Calculations on a nanosheet of WSeTe with HSE06 yield a calculated band gap of 1.83 eV.
With MACE-MPA-0+D3(BJ) (machine-learned potential), we obtain for BaGeCO in #156 an energy of formation of -0.62 eV per atom.
With PBEsol+D3(BJ), we obtain for Al5Zn2Cu3 in #8 (uniaxial [001] strain of +1.2%) a calculated band gap of 0.00 eV.
Calculations on MgSO4 in #63 with r2SCAN yield a calculated smallest direct gap of 6.707 eV.
With PBEsol, we obtain for SnTiPb2O6 in #25 a calculated smallest direct gap of 1.827 eV.
Calculations on GaAl4As5 in Cm (-2% uniaxial strain along [001]) with PBEsol yield a hole mass (harmonic mean over directions) of 0.213 m_e, an energy relative to the unstrained cell of 3.615 meV/atom and a uniaxial stress, positive in tension of -2.499 GPa.
With revPBE, we obtain for B2NP in #8 a calculated band gap of 0.84 eV.
Calculations on MgBaS2 in #166 with PBEsol yield a bulk modulus of 58 GPa.
Calculations on cubic Laves phase Al2Sc with LDA yield a volume of 17.3 Å³ per atom.
Calculations on InSb in #71 with PBEsol yield an energy of formation of -0.02 eV per atom. Experimentally, InSb (F-43m) has a formation enthalpy of -31 kJ/mol (298 K, thermochemical tables).
With HSE06@PBE, we obtain for Ge3Si3N8 in Pm (+1.5% biaxial strain in the (001) plane) a calculated smallest direct gap of 4.720 eV.
With PBE, we obtain for Sr6SnPbO2 in P4/mmm (P4/mmm order with 33% unlike pairs) an energy relative to the Fm-3m order of -0.275 meV/atom.
Calculations on IrPd2PtSi4 in #6 with PBEsol (remark: doubtful: the k-mesh, or the interpolation on it, may be too coarse) yield a density of states within about 0.2 eV of the Fermi level of 0.259 states/eV per atom.
Calculations on alpha-SrSi2 with r2SCAN yield a lattice constant a of 6.539 Å, a density of 3.416 g/cm³, a mean distance to the nearest neighbour of 2.682 Å, a shortest distance from Sr to its first shell of neighbours of 3.266 Å and a longest distance from Sr to its first shell of neighbours of 3.355 Å. When it is measured, a = 6.535 Å (SrSi2 type, cubic) and the density is 3.35 g/cm³ (cubic).
Calculations on SnGe3O8 in #65 with PBE yield a lattice constant a of 6.419 Å, a lattice constant b of 6.513 Å, a lattice constant c of 5.999 Å, a density of 6.152 g/cm³, a mean distance to the nearest neighbour of 1.928 Å and a shortest distance from Sn to its first shell of neighbours of 2.046 Å.
With PBE, we obtain for Cd in #166 a volume of 23.6 Å³ per atom. Experimentally, Cd (P63/mmc) has a volume of 21.59 Å³/atom (diffraction).
With PBEsol, we obtain for Al3InMg2O8 in #8 a mean distance from the Mg site to its 4 nearest neighbours of 1.945 Å.
With SevenNet-l3i5 (machine-learned potential), we obtain for RbSbF6 in #148 (in the unit cell of CsSbF6) (remark: without LO-TO splitting) a top optical phonon of 605 cm⁻¹.
With HSE06, we obtain for a nanosheet of GaIn5Se6 (remark: doubtful) an electron affinity of 3.86 eV.
With r2SCAN, we obtain for GaInSeTe in #69 (uniaxial [010] strain of +1.5%) a calculated band gap of 0.00 eV.
Calculations on NiCoWMn in #69 ((001) in-plane biaxial strain of +1.5%) with PBE yield a density of states at the Fermi level of 1.254 states/eV per atom.
With GFN1-xTB (tight binding), we obtain for Ag4NaBr5 in #12 ((001) in-plane biaxial strain of +2.4%) (remark: doubtful) a hole mass (harmonic mean over directions) of 1.006 m_e.
With PBE, we obtain for α-PbO2-type SnO2 in Pbcn a mean electron mass of 0.18 electron masses. Measurements on SnO2 (P42/mnm) find an electron mass of 0.3 m_e (density-of-states).
With PBEsol, we obtain for LuIn2AlO6 in R3 (remark: doubtful) a mean distance from the Lu site to its 6 nearest neighbours of 2.223 Å.
Calculations on bcc Fe in Im-3m (+2.25% uniaxial strain along [110]) with LDA yield a density of states at the Fermi level of 1.016 states/eV per atom, a mean Fermi velocity of 4.188 10⁵ m/s, a spin polarisation near the Fermi level of 33.81 %, a largest spin moment on one atom of 1.938 μB and a uniaxial stress, positive in tension of 6.952 GPa. Experiment gives unstrained Fe (Im-3m) an ordered moment of 2.18 μB (for Fe, net of 3d and 4s parts, neutron diffraction).
With rev-vdW-DF2, we obtain for SnGe3Se4 in #6 (uniaxially strained by +2% along [100], zero transverse strain) a mean distance to the nearest neighbour of 2.617 Å, a shortest distance from Sn to its first shell of neighbours of 2.784 Å and a longest distance from Sn to its first shell of neighbours of 2.806 Å.
Calculations on Ni in #139 with PBEsol+SOC yield a calculated band gap of 0.00 eV. In the lab, Ni (Fm-3m) shows a band gap of 0 eV (a metal, no gap).
With PBEsol, we obtain for MgNi2-type Co2Ti (uniaxial [0001] strain of -1%) a net moment of 0.18 μB per atom.
Calculations on B2 ZnAu in #221 (under +3% shear between [001] and [110]) with MACE-MPA-0 (machine-learned potential) yield an energy relative to the unstrained cell of 1.876 meV/atom and a shear stress of 1.244 GPa.
Calculations on MoVSe4 in #187 with rev-vdW-DF2 yield a largest spin moment on one atom of 0.836 μB.
With MACE-MPA-0 (machine-learned potential), we obtain for Ir2Mn5Zn in #38 a lowest optical phonon at the zone centre (negative if imaginary) of 70.25 cm⁻¹.
Calculations on GeSiN2O in #1 (ordered, space group P1, 64% unlike pairs) with MACE-MPA-0 (machine-learned potential) yield a volume of 13.2 Å³ per atom.